First-principles data

1. AlRuO3 (space group Pm-3m): revPBE (remark: not the ground state) V/N 10.4 Å³ per atom
2. Pb4Ni2W2O13 (space group Imm2): PBE+U V/N 13.8 Å³ per atom
3. Ti2RuNiSi2 (space group P2_1/m): r2SCAN V/N 13.7 Å³ per atom
4. KHgSb (space group P6_3/mmc), -1.5% [1-100] uniaxial strain: PET-OMAD-S (machine-learned potential) V/N 33.5 Å³ per atom
5. BaFeO3 (space group Pm-3m), spin-unpolarized: r2SCAN V/N 11.5 Å³ per atom; vs observed: BaFeO3 (R3m): volume = 13.08 Å³/atom (293 K, diffraction)
6. Ag2S (space group Cmcm), biaxial ε∥ = -1%, (001) plane: MACE-MPA-0 (machine-learned potential) (remark: doubtful: it relaxed to a cell whose proportions differ from the given one's by over 8%) V/N 22.8 Å³ per atom; vs observed: unstrained Ag2S (P21/c): volume = 17.97 Å³/atom (diffraction)
7. Cr7Cd2Sn6 (space group P2/m): PBE V/N 20.1 Å³ per atom
8. Ba3Ti2SnO9 (space group Cmm2), +2.4% uniaxial strain along [010]: SevenNet-l3i5 (machine-learned potential) V/N 14.0 Å³ per atom
9. CuSbI4 (space group P2/m): MACE-MPA-0+D3(BJ) (machine-learned potential) V/N 34.2 Å³ per atom
10. spinel CdRh2O4: PBEsol V/N 12.0 Å³ per atom
11. TaSiCSn (space group Pmm2): PET-OMat-S (machine-learned potential) V/N 17.1 Å³ per atom
12. CsAu3S2 (space group P-3m1): r2SCAN V/N 30.0 Å³ per atom; vs observed: volume = 28.11 Å³/atom (diffraction)
13. high tridymite (SiO2): PET-OMat-S (machine-learned potential) V/N 17.3 Å³ per atom; vs observed: volume = 15.23 Å³/atom (diffraction)
14. CaZnFe4O8 (space group R3m), -1.5% uniaxial strain along [1-100]: PBE V/N 11.3 Å³ per atom
15. ilmenite-type LiNbO3 (space group R-3): PBE V/N 11.4 Å³ per atom; vs observed: volume = 11.26 Å³/atom (diffraction)
16. GeGaSbSe4 (space group I-4m2): rev-vdW-DF2 V/N 25.4 Å³ per atom